{"formula": "LaAlTeO6", "sg": "P-6c2", "xc": "r²SCAN", "K0 [GPa]": 150}
{"formula": "ordered In0.2Al0.8N", "sg": "Cmc2_1", "xc": "HSE", "computed direct gap Eg^dir [eV]": 4.16, "observed": "In0.2Al0.8N (alloy, P63mc): band gap = 4.44 eV (film, in the basal plane, 300 K, spectroscopic ellipsometry)"}
{"formula": "Zr3GeO8", "sg": "I-42m", "case": "(112) facet", "xc": "r²SCAN", "specific surface energy [J m⁻²]": 1.52}
{"formula": "ZnGa12O19", "sg": "R-3", "xc": "HSE", "computed Eg [eV]": 3.96}
{"formula": "CsK3O", "sg": "P-3m1", "xc": "r²SCAN", "volume per atom [Å³/atom]": 48.2}
{"formula": "AgCuHgSiTe4", "sg": "I-4", "xc": "r²SCAN+rVV10", "K0 [GPa]": 52}
{"formula": "Zn2InPN4", "sg": "Pmn21", "xc": "r²SCAN", "κph,a (300 K, r2SCAN BTE) [W m⁻¹ K⁻¹]": 31.44, "lattice thermal cond. κ_latt ∥ b (T = 300 K, r2SCAN, Boltzmann eq.) [W m⁻¹ K⁻¹]": 23.62, "r2SCAN BTE lattice thermal conductivity along c at room temperature [W m⁻¹ K⁻¹]": 31.38, "MFP below which phonons contribute 50% of κ_lat at room temperature (r²SCAN, BTE) [nm]": 367.5, "average lattice thermal conductivity κL at room temperature without isotope scattering (Boltzmann transport equation, r2SCAN) [W m⁻¹ K⁻¹]": 29.58, "fractional four-phonon contribution to the inverse lifetime of heat-carrying phonons at room temperature from Boltzmann transport theory at the r2SCAN level [%]": 3.7}
{"formula": "TiHg2", "sg": "P-3m1", "xc": "r²SCAN, from the Fermi surface", "r2SCAN mean plasma frequency ωp [eV]": 3.97}